DFT results

Pt6ZnSn in P4/mmm; PBE; formation energy: -0.35 eV/atom
Ti5Si3 (pentatitanium trisilicide) in I4/mcm; PBE; formation energy: -0.72 eV/atom [measured: Ti5Si3 (P63/mcm): formation enthalpy = -580 kJ/mol (298 K)]
YPtIn in P-62m; PBEsol; formation energy: -1.03 eV/atom
BaSrTiSnO6 in Pmm2; r2SCAN; formation energy: -2.94 eV/atom
TiCu in P-6m2; PBE; formation energy: 0.11 eV/atom [measured: TiCu (P4/nmm): formation enthalpy = -22.2 kJ/mol (powder, calorimetry)]
B2NP in P-3m1; LDA; formation energy: 0.94 eV/atom
MoNi in R-3m; PBEsol; formation energy: 0.20 eV/atom
SrSnO3 (strontium tin oxide) in P63/mmc; MACE-MPA-0 (machine-learned potential); formation energy: -2.08 eV/atom
ZnSiH6 in Imma; PBEsol (remark: doubtful: it includes the strain energy of another functional's geometry); formation energy: 0.10 eV/atom
CsRbHfI6 in F-43m; r2SCAN (remark: doubtful: it includes the strain energy of another functional's geometry); formation energy: -1.60 eV/atom
FeCoS2 in R-3m; PET-OMat-S (machine-learned potential); formation energy: -0.12 eV/atom
Ru2NbN3 in P-3m1; PBEsol (remark: doubtful: it includes the strain energy of another functional's geometry); formation energy: -0.06 eV/atom
NaLaSn2O6 in P4/mmm; MACE-MPA-0 (machine-learned potential); formation energy: -2.23 eV/atom
PbCdF4 in P4/mmm; PBE; formation energy: -2.26 eV/atom
Li2ScCoF7 in Imma; PBE+U; formation energy: -3.27 eV/atom
Cu5Co3 in Im-3m; MACE-MPA-0 (machine-learned potential); formation energy: 0.24 eV/atom
SiSn in Pmm2; SevenNet-l3i5 (machine-learned potential); formation energy: 0.15 eV/atom
WMoTe4 in Cm; SCAN (remark: doubtful: it includes the strain energy of another functional's geometry); formation energy: -0.12 eV/atom
TaHf2NbGe4 in Pmmm; PW91 (remark: doubtful: it includes the strain energy of another functional's geometry); formation energy: -0.25 eV/atom
BiLaO3 in R3c; LAK (remark: doubtful: it includes the strain energy of another functional's geometry); formation energy: -2.57 eV/atom
HfSSe, 2D sheet; PBE; formation energy: -1.47 eV/atom
MnCoB2 in P21/m; PBE (remark: doubtful: it includes the strain energy of another functional's geometry); formation energy: -0.38 eV/atom
Sr2HfNbO6 in P4/mmm; r2SCAN+D3(BJ)-ATM; formation energy: -3.37 eV/atom
Ru2Rh3CoAl6 in Pmmm; MACE-MPA-0 (machine-learned potential); formation energy: -0.89 eV/atom
Ag2Cu3AuSn2 in Pm; PBEsol; formation energy: -0.02 eV/atom
PbSnSSe in R3m; PET-MAD-S 1.6 (machine-learned potential) (remark: doubtful: it includes the strain energy of another functional's geometry); formation energy: -0.40 eV/atom
Fe2Pt in I4/mmm; PBEsol; formation energy: -0.06 eV/atom
Mo2Ga in P63/mmc; PBE; formation energy: 0.11 eV/atom
PbGeSiO6 in P2; PBEsol (remark: doubtful: it includes the strain energy of another functional's geometry); formation energy: -1.45 eV/atom
BiTe (bismuth monotelluride) in P63/mmc; PET-MAD-S 1.6 (machine-learned potential) (remark: doubtful: it includes the strain energy of another functional's geometry); formation energy: 0.11 eV/atom [measured: BiTe (P-3m1): formation enthalpy = -34 kJ/mol (298 K, EMF of concentration cells)]
Au2BiSbSe4 in Cc; PBE; formation energy: -0.18 eV/atom
Bi2VAsO8 in I-4; PBEsol (remark: doubtful: it includes the strain energy of another functional's geometry); formation energy: -1.71 eV/atom